DFT (r2SCAN) predicts that Sn2PbSi in C2/m has a formation enthalpy of 0.23 eV per atom.
RS-DDH gives NaGaSTe in Cc (at the lattice parameters of AgGaSTe) a computed band gap of 2.76 eV.
optB88-vdW predicts that BiInS3 in Cmc21 has a computed band gap of 1.48 eV. In experiments on BiInS3 (Pnma), the band gap is 1.3 eV (film, 500 nm, optical absorption).
PBE0 predicts that Pb2Cd2S3Te in Cm (remark: doubtful: the step to a band edge, which was taken from another method's bands, may not hold here) has a computed band gap of 1.99 eV.
DFT (r2SCAN) predicts that CuBSe2 in C2/m has a density of states within about 0.4 eV of the Fermi energy of 0.214 states/eV per atom.
r2SCAN+D3(BJ) predicts that As4O2Se3S in P1 has a mean atomic volume of 21.8 A^3/atom.
HISS gives IrCo in Fddd a density of states within about 0.4 eV of the Fermi energy of 0.365 states/eV per atom, a near-EF spin polarization of 35.02 % and a maximum spin magnetic moment on a single atom of 2.320 μ_B.
PET-OMAD-S (machine-learned potential) predicts that InPS3 in Immm has a G_VRH of 9.84 GPa, a Hill-averaged Young's modulus of 25.11 GPa, a Poisson's ratio (Hill) of 0.276, a speed of sound (longitudinal, polycrystalline) of 3.005 km s⁻¹, a transverse elastic wave velocity in the polycrystal of 1.672 km s⁻¹ and an elastic-constant Debye temperature TD of 195.4 K.
DFT (r2SCAN) gives LaMn2AlGaB in P4mm (remark: doubtful) a B0 of 93 GPa.
DFT-LDA gives Hf2PtS4Se2 in P3m1 a formation enthalpy of -1.22 eV per atom.
DFT (PBEsol) gives RbK2NaBr4 in P2/m a low-frequency dielectric constant of 7.2.
DFT (PBEsol) predicts that Nb2O5 in Ama2 has a highest Γ-point phonon frequency of the simulation cell of 1002 1/cm.
PET-OMat-S (machine-learned potential) gives CaAl2O4 in P21/m (under uniaxial strain of -2.4% in the [100] direction) a strain-induced change in total energy of 7.359 meV/atom and a longitudinal stress in uniaxial tension (+) or compression (−) of -9.371 GPa.
DFT-LDA gives TaPtCuZn in F-43m a density of states within about 0.2 eV of the Fermi energy of 0.341 states/eV per atom and a ⟨vF⟩ of 2.920 10⁵ m/s.
DFT (PBEsol) gives ZnCd4SeTe4 in Imm2 a mean atomic volume of 31.6 A^3/atom.
DFT (r2SCAN) predicts that BaCa4Cd in P4/mmm (+3% biaxial strain in the (001) plane) has a density of states within about 0.2 eV of the Fermi energy of 0.964 states/eV per atom and a ⟨σ∥⟩ (tension positive) of 0.686 GPa.